Computed values

PrMg$_{12}$ intermetallic (No. 139)
functional: DFT (r2SCAN)
remark: 4f levels left out
calculated electronic band gap: 0.00 eV

LaYSe$_{2}$S (No. 11)
functional: hybrid DFT (HSE06)
calculated electronic band gap: 2.10 eV

CdGa$_{2}$SeS$_{3}$ (No. 3)
functional: HSE06+D3
calculated electronic band gap: 3.10 eV

Cs2PbB6O12 (P-3)
functional: hybrid DFT (HSE06)
calculated electronic band gap: 4.84 eV

CuBeSeI (No. 115)
functional: hybrid DFT (HSE06)
calculated electronic band gap: 2.53 eV

Ac2BrF5 (P-3)
functional: DFT (r2SCAN)
calculated electronic band gap: 5.88 eV

HgGa$_{2}$Se$_{2}$S$_{2}$ (No. 5)
functional: HSE06+D3
calculated electronic band gap: 2.26 eV

CdAl$_{2}$Se$_{4}$ (cadmium aluminum selenide) (No. 121)
functional: GW (G₀W₀@r2SCAN)
calculated electronic band gap: 3.32 eV
measured: CdAl2Se4 (I-4): band gap 3.08 eV (13 K, optical energy gap)

γ-In2S3 (P-3m1)
functional: hybrid DFT (HSE06)
calculated electronic band gap: 1.42 eV
measured: In2S3 (γ, P-3m1): optical gap 1.88 eV (300 K, As-doped, absorption)

SrInIO$_{6}$ (No. 149)
functional: HSE06+D3
calculated electronic band gap: 4.34 eV

Bi$_{2}$Ge$_{6}$O$_{15}$ (No. 176)
functional: DFT (r2SCAN)
calculated electronic band gap: 4.08 eV

calcium lutetium oxide CaLu$_{2}$O$_{4}$ (No. 63)
functional: DFT (r2SCAN)
calculated electronic band gap: 3.48 eV

SiO$_{2}$ (silica) (No. 12)
functional: hybrid DFT (HSE06)
calculated electronic band gap: 7.23 eV
measured: SiO2 (phase not stated): band gap 9.0 eV (indirect)

potassium beryllium oxide K$_{2}$BeO$_{2}$ (No. 14)
functional: evGW0
calculated electronic band gap: 6.28 eV

lithium technetium oxide Li$_{3}$TcO$_{5}$ (No. 2)
functional: hybrid DFT (HSE06)
calculated electronic band gap: 2.85 eV

tantalum rhenium oxide TaReO$_{6}$ (No. 148)
functional: DD-r2SCANH with spin-orbit coupling
calculated electronic band gap: 2.15 eV

Na$_{8}$(O$_{2}$)(PO$_{4}$)$_{2}$ (No. 12)
functional: DFT (r2SCAN)
calculated electronic band gap: 3.13 eV

HfOS (hafnium oxysulfide) (No. 198)
functional: TASK
calculated electronic band gap: 3.93 eV

I-copper tungsten sulfide
functional: hybrid DFT (HSE06)
calculated electronic band gap: 2.34 eV
measured: band gap 2.1 eV (powder, diffuse reflectance)

lead bismuth vanadium oxide PbBiVO$_{5}$ (No. 12)
functional: hybrid DFT (HSE06)
calculated electronic band gap: 3.37 eV

B2 SmRh, spin-restricted
functional: DFT-PBE
remark: 4f levels left out
calculated electronic band gap: 0.00 eV

barium scandium silicide BaScSi (No. 129), spin-restricted
functional: DFT-PBE
calculated electronic band gap: 0.00 eV

delafossite YCuO$_{2}$ (No. 166)
functional: hybrid DFT (HSE06)
calculated electronic band gap: 3.91 eV
measured: YCuO2 (phase not stated): optical gap 3.5 eV

MgHf2ZrN4 (I4/mmm)
functional: DFT (r2SCAN)
calculated electronic band gap: 0.00 eV

LuYO2Br2 (Pmma)
functional: DD-r2SCANH with spin-orbit coupling
calculated electronic band gap: 6.71 eV

AgBiSCl$_{2}$ (No. 63)
functional: DD-RSH-CAM with spin-orbit coupling
calculated electronic band gap: 2.12 eV

cadmium metagermanate ilmenite
functional: hybrid DFT (HSE06)
calculated electronic band gap: 3.36 eV

MgCdF4 (P2/c)
functional: GW (G₀W₀@r2SCAN)
calculated electronic band gap: 8.39 eV

barium zirconium titanium oxide Ba$_{2}$ZrTiO$_{6}$ (No. 225)
functional: DFT (r2SCAN)
calculated electronic band gap: 2.80 eV
measured: Ba2ZrTiO6 (alloy, Pm-3m): band gap 3.3 eV (diffuse reflectance)

lead cadmium chloride PbCdCl$_{6}$ (No. 149)
functional: hybrid DFT (HSE06)
calculated electronic band gap: 2.60 eV

Ca$_{2}$SiO$_{4}$ (dicalcium silicate) (No. 14)
functional: DD-r2SCANH
calculated electronic band gap: 8.11 eV

Y2ScO3Br3 (C2/m)
functional: DD-r2SCANH with spin-orbit coupling
calculated electronic band gap: 6.37 eV